First-principles data

SCAN gives tetragonal CrRe$_{4}$Si$_{3}$ (space group I4/mcm, no. 140) a density of states within about 0.4 eV of the Fermi level of 0.729 states/eV per atom.
revTPSS predicts that monoclinic HfPt$_{2}$S$_{8}$Sn (space group P2/m, no. 10) (with the lattice vectors of TiSnPt$_{2}$S$_{8}$) has a density of states within about 0.4 eV of the Fermi level of 0.193 states/eV per atom.
LDA gives trigonal C$_{3}$NbTa$_{3}$W$_{2}$ (space group P3m1, no. 156) (P3m1-ordered, unlike-pair fraction 25%) a density of states within about 0.4 eV of the Fermi level of 0.356 states/eV per atom.
TM predicts that hexagonal Ge$_{2}$Ni$_{3}$Ti (space group P6$_{3}$/mmc, no. 194) (-2.4% [0001] uniaxial strain) has a density of states within about 0.4 eV of the Fermi level of 0.685 states/eV per atom.
GGA-PBEsol predicts that orthorhombic CuFeGa$_{2}$Ir$_{2}$Ti$_{2}$ (space group I222, no. 23) has a density of states within about 0.4 eV of the Fermi level of 0.380 states/eV per atom and an energy relative to the P-4m2 order with 100% unlike pairs of 4.732 meV/atom.
HSE gives tetragonal Co$_{4}$Si (space group I4/m, no. 87) (NSP calculation) a density of states within about 0.4 eV of the Fermi level of 0.545 states/eV per atom.
LDA gives trigonal Nb$_{2}$SSe$_{9}$Sn$_{3}$ (space group P3m1, no. 156) ((0001)-plane biaxial strain: +4.5%) a density of states within about 0.4 eV of the Fermi level of 0.395 states/eV per atom.
GGA-PBEsol gives monoclinic Cd$_{3}$Zn$_{8}$ (space group C2/m, no. 12) (with the lattice vectors of Au$_{3}$Zn$_{8}$) a density of states within about 0.4 eV of the Fermi level of 0.298 states/eV per atom.
MS-B86bl predicts that tetragonal In$_{3}$Rh (space group P4$_{2}$/mnm, no. 136) ((110)-plane biaxial strain: +2.25%) has a density of states within about 0.4 eV of the Fermi level of 0.354 states/eV per atom.
GGA-PBEsol predicts that FeCu2 (space group P21/m) (+3% shear strain between [100] and [010]) (remark: not the ground state) has a density of states within about 0.4 eV of the Fermi level of 1.076 states/eV per atom, a largest spin moment on one atom of 2.453 μB, an energy relative to the unstrained cell of 2.895 meV/atom and a shear stress of 2.756 GPa.
GFN1-xTB (tight binding) predicts that rhombohedral ordered Ge$_{2.5}$Si$_{2.5}$C$_{2}$ (space group R3m, no. 160) (pressurized to 8 GPa) has a density of states within about 0.4 eV of the Fermi level of 0.183 states/eV per atom.
r²SCAN+rVV10 predicts that rhombohedral PdPt$_{3}$Te$_{8}$ (space group R$\bar{3}$m, no. 166) (with the lattice vectors of Pt$_{3}$PdSe$_{8}$) has a density of states within about 0.4 eV of the Fermi level of 0.411 states/eV per atom.
r²SCAN gives orthorhombic AgCu$_{2}$O$_{4}$ (space group Imma, no. 74) ((010)-plane biaxial strain: -1.5%) a density of states within about 0.4 eV of the Fermi level of 0.433 states/eV per atom, an energy relative to the unstrained cell of 2.919 meV/atom and a mean in-plane stress, positive in tension of -2.170 GPa.
HISS gives orthorhombic Cu$_{7}$Ni$_{2}$Sn$_{3}$ (space group Imm2, no. 44) a density of states within about 0.4 eV of the Fermi level of 0.243 states/eV per atom.
PBEsol+SOC gives cubic PdPt$_{3}$Si$_{8}$ (space group Pm$\bar{3}$m, no. 221) (remark: doubtful) a density of states within about 0.4 eV of the Fermi level of 0.332 states/eV per atom.
In experiments on CuFeO3SeSr2 (P4/nmm), the ordered moment is 4.07 μB (for Fe, 1.5 K, neutron powder diffraction). vdW-DF-C09 predicts that tetragonal CuFeO$_{3}$SeSr$_{2}$ (space group P4/nmm, no. 129) has a density of states within about 0.4 eV of the Fermi level of 0.374 states/eV per atom, a spin polarisation near the Fermi level of -64.07 % and a largest spin moment on one atom of 3.497 μB.
rMS-RPBEl gives monoclinic Ca$_{3}$In$_{16}$Mg (space group Pm, no. 6) a density of states within about 0.4 eV of the Fermi level of 0.434 states/eV per atom.
HISS gives trigonal CoFeGeRu (space group P3m1, no. 156) (P3m1-ordered, unlike-pair fraction 67%) a density of states within about 0.4 eV of the Fermi level of 0.181 states/eV per atom, a spin polarisation near the Fermi level of 65.86 % and a largest spin moment on one atom of 3.445 μB.
r²SCAN gives orthorhombic Co$_{6}$PdPt$_{5}$ (space group Immm, no. 71) ((001)-plane biaxial strain: +2.4%, cell clamped out of plane) a density of states within about 0.4 eV of the Fermi level of 0.836 states/eV per atom, a spin polarisation near the Fermi level of -62.85 %, a largest spin moment on one atom of 2.245 μB and a mean in-plane stress, positive in tension of 8.221 GPa.
GGA-PBEsol gives monoclinic HfMoN$_{6}$Zr$_{4}$ (space group Pm, no. 6) (+1.2% [001] uniaxial strain) a density of states within about 0.4 eV of the Fermi level of 0.335 states/eV per atom, an energy relative to the unstrained cell of 1.632 meV/atom and a uniaxial stress, positive in tension of 3.794 GPa.
HSE06+D3(BJ) predicts that trigonal ordered SnS$_{1.25}$Se$_{0.5}$Te$_{0.25}$ (space group P3m1, no. 156) (ε = -2.25% along [11$\bar{2}$0], all other strain components zero) has a density of states within about 0.4 eV of the Fermi level of 0.101 states/eV per atom.
HSE predicts that monoclinic Co$_{3}$Mo$_{2}$Ru$_{7}$ (space group Pm, no. 6) has a density of states within about 0.4 eV of the Fermi level of 0.575 states/eV per atom, a spin polarisation near the Fermi level of -4.91 % and a largest spin moment on one atom of 2.275 μB.
GGA-PBEsol gives orthorhombic ordered Fe$_{3}$Al$_{0.75}$Ga$_{0.25}$ (space group Imm2, no. 44) (magnetic moments reversed on every other (010) plane) a density of states within about 0.4 eV of the Fermi level of 1.244 states/eV per atom, a spin polarisation near the Fermi level of 2.06 %, a largest spin moment on one atom of 1.549 μB and an energy relative to the ferromagnetic start of 103.5 meV per Fe atom.
r²SCAN gives trigonal CCr$_{3}$N$_{5}$Ti$_{3}$ (space group P3m1, no. 156) a density of states within about 0.4 eV of the Fermi level of 0.362 states/eV per atom, a spin polarisation near the Fermi level of 36.12 % and a largest spin moment on one atom of 2.876 μB.